r²SCANh gives Ba$_4$SeTe$_3$ (Pmmm) a theoretical widest gap near the Fermi level of 2.478 eV and a theoretical gap between filled and empty levels of 2.478 eV.
HISS gives a neutral H interstitial in Fr2ZnTe2 (C2/c) (30-atom cell) a theoretical widest gap near the Fermi level of 1.776 eV, a theoretical gap between filled and empty levels of 1.776 eV, a net spin moment of the cell of 1 μB and a largest spin moment on one atom of 0.816 μB.
HSE06 gives Bi on the Sn site ($\mathrm{Bi_{Sn}}$) (site 2 of 2) in GeO$_8$SiSn$_2$ (Imm2) (1 in 8) (remark: doubtful) a theoretical widest gap near the Fermi level of 1.926 eV.
HSE06 gives O on the N site ($\mathrm{O_{N}}$) (site 2 of 3) in C$_2$N$_4$SrZn (P2$_1$/m) (1 in 16) a theoretical widest gap near the Fermi level of 2.228 eV, a theoretical gap between filled and empty levels of 2.228 eV, a net spin moment of the cell of 1 μB and a largest spin moment on one atom of 0.203 μB.
HSE06 predicts that Pb on the Mg site ($\mathrm{Pb_{Mg}}$) in dimagnesium tricarbide (C2/m) (6.25% Pb) has a theoretical widest gap near the Fermi level of 1.803 eV and a theoretical gap between filled and empty levels of 1.803 eV.
HISS+SOC gives Pb substituting for Cd (site 4 of 4) in MgCd4S3Se2 (Cm) (1 in 16) a theoretical widest gap near the Fermi level of 2.076 eV and a theoretical gap between filled and empty levels of 2.076 eV.
BEEF-vdW predicts that Hg substituting for Al (site 3 of 7) in Al7As2Sb5 (R3m) (1 in 21) has a theoretical widest gap near the Fermi level of 0.512 eV and a theoretical gap between filled and empty levels of 0.000 eV.
r²SCAN0 predicts that neutral Sb on the In site ($\mathrm{Sb_{In}}$) in Al$_5$In$_2$Sb$_7$ (I$\bar{4}$m2) (28-atom cell) has a theoretical widest gap near the Fermi level of 1.149 eV and a theoretical gap between filled and empty levels of 1.149 eV.
HSE06 predicts that Se on the O site ($\mathrm{Se_{O}}$) (site 2 of 3) in thortveitite-type scandium digermanate (1 in 21) has a theoretical widest gap near the Fermi level of 4.718 eV and a theoretical gap between filled and empty levels of 4.718 eV.
HSE06 gives a neutral Cu interstitial in Ca6TiO8 (Fm-3m) (30-atom cell) (remark: doubtful: a missing or small moment may come from starting with too little spin, or none) a theoretical widest gap near the Fermi level of 2.930 eV, a theoretical gap between filled and empty levels of 0.000 eV, a net spin moment of the cell of 0.000 μB and a largest spin moment on one atom of 0.000 μB.
HSE06 gives a neutral missing Zn atom ($\mathrm{v_{Zn}}$) (next to 4 Se) in CdSSe$_4$Zn$_4$ (I$\bar{4}$m2) (30-atom cell) a theoretical widest gap near the Fermi level of 2.098 eV and a theoretical gap between filled and empty levels of 0.000 eV.
In experiments on undoped Pb3O4 (red lead, P42/mbc), the band gap is 2.25 eV. HISS gives Hf on the Pb site ($\mathrm{Hf_{Pb}}$) (6-fold site) in lead tetroxide (P4$_2$/mbc) (1 in 12) a theoretical widest gap near the Fermi level of 2.837 eV and a theoretical gap between filled and empty levels of 2.837 eV.
TM predicts that Sb on the Ag site ($\mathrm{Sb_{Ag}}$) in Ag$_2$HgSe$_4$Sn (Pmn2$_1$) (1 in 8) has a theoretical widest gap near the Fermi level of 0.454 eV and a theoretical gap between filled and empty levels of 0.454 eV.
r2SCAN predicts that Ta substituting for Ge in MgGeAs2 (I-42d) (1 in 8) has a theoretical widest gap near the Fermi level of 0.630 eV and a theoretical gap between filled and empty levels of 0.310 eV.
rVV10 gives a neutral missing Te atom ($\mathrm{v_{Te}}$) (site 4 of 4) in AuGaTe$_2$ (P1) (32-atom cell) a theoretical widest gap near the Fermi level of 0.253 eV and a theoretical gap between filled and empty levels of 0.253 eV.
SCAN predicts that K$_3$Nb$_2$O$_9$Ta (Pm) has a theoretical widest gap near the Fermi level of 2.525 eV and a theoretical gap between filled and empty levels of 2.525 eV.
r²SCAN0 predicts that a neutral Hg-on-Se antisite in HgZnSe2 (P-4m2) (32-atom cell) has a theoretical widest gap near the Fermi level of 1.417 eV and a theoretical gap between filled and empty levels of 1.417 eV.
DD-r²SCANH gives a neutral Se vacancy (site 5 of 5) in Cd8Se5Te3 (P3m1) (48-atom cell) a theoretical widest gap near the Fermi level of 1.349 eV and a theoretical gap between filled and empty levels of 1.349 eV.
HSE06 predicts that neutral Li in an interstitial position ($\mathrm{Li_{i}}$) in C$_2$SiZr (P3m1) (36-atom cell) has a theoretical widest gap near the Fermi level of 1.409 eV and a theoretical gap between filled and empty levels of 0.000 eV.
GW (G0W0 from r²SCAN) gives Y2Se3 (C2/m) a theoretical widest gap near the Fermi level of 2.264 eV and a theoretical gap between filled and empty levels of 2.264 eV.
r²SCAN+rVV10 gives a neutral missing K atom ($\mathrm{v_{K}}$) (6-fold site) in Br$_6$K$_4$Mn (R$\bar{3}$c) (44-atom cell) a theoretical widest gap near the Fermi level of 3.076 eV and a theoretical gap between filled and empty levels of 0.000 eV.
HSE06 gives Al$_5$GaN$_8$Sc$_2$ (Cm) a theoretical widest gap near the Fermi level of 4.725 eV and a theoretical gap between filled and empty levels of 4.725 eV.
HSE06 predicts that a neutral missing In atom ($\mathrm{v_{In}}$) (site 3 of 3) in GaIn$_5$P$_6$ (C222) (24-atom cell) has a theoretical widest gap near the Fermi level of 1.153 eV and a theoretical gap between filled and empty levels of 0.000 eV.
HSE06 predicts that the neutral P self-interstitial ($\mathrm{P_{i}}$) in Al$_5$As$_7$In$_3$P (Cm) (48-atom cell) has a theoretical widest gap near the Fermi level of 0.625 eV and a theoretical gap between filled and empty levels of 0.000 eV.
HSE06 predicts that SSe$_7$Zn$_8$ (Cm) has a theoretical widest gap near the Fermi level of 2.456 eV and a theoretical gap between filled and empty levels of 2.456 eV.
When Ag2CdSiS4 (Pmn21) is measured, the band gap is 2.56 eV (powder, diffuse reflectance). TPSSh gives Ag2CdSiS4 (Pmn21) a theoretical widest gap near the Fermi level of 1.967 eV and a theoretical gap between filled and empty levels of 1.967 eV.
Measurements on undoped MnSe (NaCl type, Fm-3m) find a band gap of 2.5 eV. HSE06 predicts that As on the Se site ($\mathrm{As_{Se}}$) (5-fold site) in manganese(II) selenide (Amm2) (1 in 12) has a theoretical widest gap near the Fermi level of 1.296 eV, a theoretical gap between filled and empty levels of 0.827 eV, a net spin moment of the cell of 1 μB and a largest spin moment on one atom of 4.543 μB.
r2SCAN gives CoFeNiO$_4$ (Imma) a theoretical widest gap near the Fermi level of 0.302 eV and a theoretical gap between filled and empty levels of 0.302 eV.
As measured, undoped Cu2HgS4Sn (I-42m) has a band gap of 0.9 eV (powder, diffuse reflectance). HSE06 gives Ga on the Sn site ($\mathrm{Ga_{Sn}}$) in Cu$_2$HgS$_4$Sn (I$\bar{4}$2m) (1 in 4) a theoretical widest gap near the Fermi level of 0.882 eV and a theoretical gap between filled and empty levels of 0.000 eV.
WC predicts that Hg on the Au site ($\mathrm{Hg_{Au}}$) in AuCsTe$_2$Zn (Cmme) (12.5% Hg) has a theoretical widest gap near the Fermi level of 0.784 eV and a theoretical gap between filled and empty levels of 0.026 eV.
When undoped AsS (realgar, P21/c) is measured, the optical gap is 2.4 eV (photoconductivity). rVV10 gives Se on the S site ($\mathrm{Se_{S}}$) (site 1 of 2) in arsenic(II) sulfide (P2$_1$2$_1$2$_1$) (1 in 16) a theoretical widest gap near the Fermi level of 1.257 eV and a theoretical gap between filled and empty levels of 1.257 eV.
When undoped GaInS3 (P61) is measured, the band gap is 2.73 eV (imaging spectroscopic ellipsometry). r²SCAN+rVV10+SOC gives Zn on the Ga site ($\mathrm{Zn_{Ga}}$) in GaInS$_3$ (P6$_1$) (1 in 6) a theoretical widest gap near the Fermi level of 2.466 eV and a theoretical gap between filled and empty levels of 0.000 eV.